According to GFN1-xTB (tight binding), ordered InAs0.75Sb0.25 in R3m, #160 (under biaxial strain of -1% in the (0001) plane) (remark: without LO-TO splitting) has a highest zone-center phonon frequency of 231 cm-1.
At the GGA-PBEsol level, CsF6GeLi in P312, #149 (under biaxial strain of +3% in the (0001) plane) (remark: without LO-TO splitting) shows a highest zone-center phonon frequency of 578 cm-1.
According to r2SCAN+SOC, rock-salt TaC in Fm-3m has a density of states within about 0.2 eV of the Fermi level of 0.302 states/eV per atom, a mean Fermi velocity of 9.907 10⁵ m/s, a Drude plasma energy (mean over directions) of 8.420 eV and a resistivity times mean free path, ρλ (mean over directions) of 7.006 10⁻¹⁶ Ω m². Experimentally, it has a plasma energy of 7.9 eV (fit to optical phase data).
According to r²SCAN, Na3Ag3Sb2 (sodium silver antimonide) in R-3m, #166 has a formation energy of -0.33 eV/atom.
At the PET-MAD-S 1.6+D3(BJ) (machine-learned potential) level, Zn2VN3 (zinc vanadium nitride) in Cmc21, #36 shows a volume of 11.3 Å³/atom.
According to HSE, Pt2AgB (platinum silver boride) in Cmmm, #65 has a theoretical band gap of 0.00 eV.
According to vdW-DF-cx, InLi2S3SeY in Pm, #6 has a formation energy of -1.53 eV/atom.
At the r²SCAN level, PdTl2Cl6 (palladium thallium chloride) in Fm-3m, #225 (remark: without LO-TO splitting) shows a highest zone-center phonon frequency of 338 cm-1.
According to r²SCAN, Si2Ge3C in Imm2 has a density of states within about 0.2 eV of the Fermi level of 0.025 states/eV per atom, a shear modulus (Hill average) of 78.09 GPa, a Young's modulus (Hill average) of 187.0 GPa, a Poisson's ratio (Hill average) of 0.197, a Vickers hardness (empirical estimate) of 11.79 GPa and a longitudinal speed of sound in a polycrystal of 6.836 km/s.
At the r2SCAN+D3(BJ) level, 2H-S2Ta in P63/mmc, #194 shows a lowest optical phonon at the zone centre (negative if imaginary) of 25.77 cm⁻¹.
At the rSCAN level, the Rh-Pt compound Rh5Pt in P4/mmm, #123 shows a density of states within about 0.2 eV of the Fermi level of 1.367 states/eV per atom.
According to r²SCAN, Mg3TaPd4 in P4/mmm (on the lattice of Mg3HfPd4) has a mean distance to the nearest neighbour of 2.772 Å and a mean distance from the Ta site to its 14 nearest neighbours of 2.984 Å.
At the LDA (VWN) level, LaLuSbTe in R3m, #160 shows a density of states within about 0.2 eV of the Fermi level of 0.446 states/eV per atom and a mean Fermi velocity of 5.792 10⁵ m/s.
At the HSE12 level, BaCu2NSi2 in Fmmm, #69 shows a theoretical band gap of 0.00 eV.
According to PET-OMAD-S (machine-learned potential), MgAg2SnS4 in P-42m has a shear modulus (Hill average) of 18.24 GPa, a Young's modulus (Hill average) of 49.51 GPa, an elastic constant C11 of 72.04 GPa, an elastic constant C12 of 50.28 GPa, an elastic constant C13 of 50.29 GPa and an elastic constant C33 of 72.88 GPa.
According to HSE, Lu6Pb3O2 (lutetium lead oxide) in I4/mmm, #139 has a volume of 23.3 Å³/atom.